Task: estimate the r2SCAN, for the best-conducting or the mean polarisation result for Hf2Te (C2/m) (remark: above a zero of ε1 at 1.43 eV that is too damped to count).
Answer: lowest plasmon resonance energy (max-conductivity or avg. polarization) 18.55 eV

Task: estimate the r2SCAN result for Ag2SiP2 (I-42d).
Answer: highest Γ-point phonon frequency without LO–TO splitting 474 cm⁻¹ and bulk modulus B under hydrostatic conditions 78 GPa

Q: What does r2SCAN give for Ba3P6O6N8(10-10) surface (P-3)?
A: The E_surf is 0.83 J/m².

Task: estimate the r2SCAN result for Ca5Cu2 (C2/c).
Answer: λ × mean-squared phonon energy from r2SCAN (SOC correction included, if any) 41 meV² and ω_log 9.5 meV

Q: What does HSE06 give for B20 RuGe?
A: The minimum direct CB1–CB2 splitting near the CBM (HSE06, up to 5 eV) is 0.07 eV.

Q: What does r2SCAN give for lanthanum zirconate (C2/m)?
A: The atomic volume is 18.2 Å³ per atom.
In the lab, La2Zr2O7 (Fd-3m) shows a volume of 14.35 Å³/atom (diffraction).

Task: estimate the r2SCAN+U result for fresnoite-type Rb2V3O8.
Answer: compression modulus 42 GPa

Q: What does phonons at Γ and the response to a field (r2SCAN) give for Cu2InGaS4 (I-4)?
A: The static relative permittivity supplied to AMSET is 10.5 and the effective polar phonon frequency in energy units is 37 meV.

Task: estimate the r2SCAN, for the best-conducting or the mean polarisation result for Pa2ZnAl3 (P63/mmc) (remark: above a zero of ε1 at 2.19 eV that is too damped to count).
Answer: lowest plasmon resonance energy (max-conductivity or avg. polarization) 15.38 eV

Task: estimate the r2SCANh, of the electrons alone, at long wavelengths result for Ruddlesden–Popper Sr3Ti2O7 (I4/mmm).
Answer: refractive index anisotropy (Δn) 0.032 and refractive index 2.147

Q: What does r2SCAN give for Ti5N2(310) surface (C2/c)?
A: The E_surf is 2.45 J/m².

Q: What does r2SCAN give for cubic lanthanum aluminate (Pm-3m)?
A: The theoretical density is 6.54 g cm⁻³, the energy relative to competing phases is -67 meV/atom and the E_coh is 6.82 eV atom⁻¹.
In the lab, LaAlO3 (pseudocubic perovskite, R-3c) shows a density of 6.51 g/cm³ (single crystal, 298 K).

Task: estimate the r2SCAN result for Mn2Ga3 (P4132) (no spin).
Answer: ΔH_f 0.18 eV atom⁻¹

Q: What does r2SCAN give for PaHfCo2(012) surface (P21/m) (no spin)?
A: The E_surf is 1.69 J/m².

Q: What does r2SCAN, for the best-conducting or the mean polarisation give for PrRuAl4 (Pmma) (remark: above a zero of ε1 at 0.96 eV that is too damped to count)?
A: The lowest plasmon resonance energy (max-conductivity or avg. polarization) is 15.19 eV.

Task: estimate the r2SCAN, from the optical spectrum result for antiperovskite Nd3PbN.
Answer: Drude plasma frequency 4.10 eV

Q: What does HSE06+D3 give for lanthanum gallium garnet (Ia-3d)?
A: The low-frequency dielectric constant is 12.6.

Q: What does r2SCAN+D4 give for aluminum monosulfide (R3m)?
A: The theoretical density is 2.24 g cm⁻³ and the energy relative to competing phases is 40 meV/atom.

Task: estimate the r2SCAN with independent particles and HSE06's gap result for Cd3Te2S (P3m1).
Answer: polarization anisotropy of the absorption onset 0.50 eV, ε_∞ (IPA) 6.71, photovoltaic efficiency limit for an absorber thickness of 500 nm 26.9 % and linear absorption coefficient at a wavelength of 589 nm 3.49 per μm

Q: What does r2SCAN+U give for TiSn2O4(110) surface (P42/mbc)?
A: The ionisation energy is 4.95 eV.

Q: What does r2SCAN give for Sc5Ge3 (P63/mcm)?
A: The theoretical energy band gap is 0.00 eV.

Task: estimate the HSE06, on the structure from r2SCAN+U+rVV10, of the electrons alone, at long wavelengths result for alpha-manganese molybdate.
Answer: refractive index 1.928 and refractive index anisotropy (Δn) 0.093
Experiment gives it a refractive index of 2.11 (mean index, strongly birefringent).

Task: estimate the r2SCAN+rVV10 result for the (100) surface of TlTeSe2 (P-1).
Answer: ionisation energy 4.74 eV

Task: estimate the HSE06 result for BaHgS2 (Pmc21).
Answer: theoretical energy band gap 1.97 eV